α-CdSO4
functional: an optimally tuned hybrid with spin-orbit coupling
calculated energy band gap: 6.9 eV

Ta11W3Pt2Se2 (P4mm)
functional: r2SCAN+rVV10
density: 16.27 g/cm^3
ΔE vs. competing phases: 74 meV atom⁻¹
cohesive energy E_c: 7.81 eV per atom
density of states at the Fermi level: 0.59 per eV per atom

VCr3Cl8 (C2/m)
functional: r2SCAN+rVV10
cell volume per atom: 22 A^3/atom

Ti3Co2Ni2Be5 (C2/m)
functional: DFT-PBEsol
total magnetic moment per atom: 0.0 μB per atom

CdNa2Te2 (P-4m2)
functional: HSEsol
total magnetic moment per atom: 0.0 μB per atom

LiNa2Sb (P63/mmc)
functional: DFT-r2SCAN
calculated energy band gap: 1.3 eV

FeCo2Ba3O8 (P3m1)
functional: r2SCAN+U
density: 5.69 g/cm^3
ΔE vs. competing phases: 70 meV atom⁻¹
density of states at the Fermi level: 0.20 per eV per atom

Ga2Au5Nb (Pmc21), no spin
functional: DFT-r2SCAN
formation energy: -0.1 eV per atom

Cu2GeSe3 (Pmm2)
functional: DFT-r2SCAN
total magnetic moment per atom: 0.0 μB per atom

Ir6Mn6Nb (Cmmm)
functional: DFT-r2SCAN
total magnetic moment per atom: 0.0 μB per atom

WMnCl5 (P-6)
functional: r2SCAN+U
total magnetic moment per atom: 1.1 μB per atom

SnNa2TeO6 (P-31c)
functional: DFT-r2SCAN
cell volume per atom: 13 A^3/atom
experiment: SnNa2TeO6 (P21/c): volume 11.35 Å³/atom (diffraction)

LaMn7O12 (Im-3), u: 10.0, double counting: following, kelvin: 600
functional: PBEsol+DMFT at 600 K with U = 10 eV
magnetic-ion character at the poorer band edge in DMFT, set to 0 if gapless or if a wide band determines the gap: 0.0 %

Tl5AuS2 (I4/mcm)
functional: DFT-r2SCAN
density: 9.83 g/cm^3
ΔE vs. competing phases: 57 meV atom⁻¹
cohesive energy E_c: 2.75 eV per atom
density of states at the Fermi level: 0.04 per eV per atom

ordered CaZr0.75Ti0.25O3 (P-1)
functional: DFT-HSE06
total magnetic moment per atom: 0.0 μB per atom

Li3PS4 (P-43m)
functional: DFT-r2SCAN
density: 1.40 g/cm^3
ΔE vs. competing phases: 11 meV atom⁻¹
cohesive energy E_c: 3.56 eV per atom

Mn2RbP2H (C2/m)
functional: DFT-r2SCAN
total magnetic moment per atom: 0.0 μB per atom

TiSCl (P-3m1)
functional: rev-vdW-DF2
density: 3.22 g/cm^3
ΔE vs. competing phases: 97 meV atom⁻¹
density of states at the Fermi level: 0.58 per eV per atom

K2PtF4 (P4/mmm)
functional: r2SCAN+rVV10
formation energy: -2.3 eV per atom

SnPb2F6 (P4/nmm)
functional: DFT-r2SCAN
total magnetic moment per atom: 0.0 μB per atom

V4LiO4F (I4/mmm)
functional: DFT-r2SCAN
maximum local magnetic moment: 2.12 μ_B
saturation magnetization: 0.00 T
FM stabilisation energy against the most favourable competing order: -373 meV per magnetic atom

MnK2I6 (P21/c)
functional: r2SCAN+U+rVV10
total magnetic moment per atom: 0.3 μB per atom

TiCrN2 (P4/mmm)
functional: DFT-PBE
formation energy: -1.1 eV per atom

Ba2AcTaO6 (C2/m)
functional: DFT-r2SCAN
cell volume per atom: 17 A^3/atom

Rb2SF6 (Pc)
functional: DFT-HSE06
calculated smallest direct gap: 6.73 eV

ThRb2F6 (P-62m)
functional: DD-r2SCANH with spin-orbit coupling
calculated energy band gap: 11.8 eV

Cu3Ni2Y (P6/mmm)
functional: DFT-r2SCAN
formation energy: -0.2 eV per atom

MnF2 (Fm-3m)
functional: r2SCAN+U
net magnetization per magnetic atom after relaxation of the spin directions: 0.00 μ_B

Co2As2O7 (Amm2)
functional: r2SCAN+U
formation energy: -1.3 eV per atom

LiCoFeF6 (P321)
functional: r2SCAN+U
formation energy: -2.7 eV per atom

IrNiW (P21/m)
functional: DFT-r2SCAN
cell volume per atom: 13 A^3/atom

VMn2O4 (P41)
functional: r2SCAN+U
density: 4.69 g/cm^3
ΔE vs. competing phases: 14 meV atom⁻¹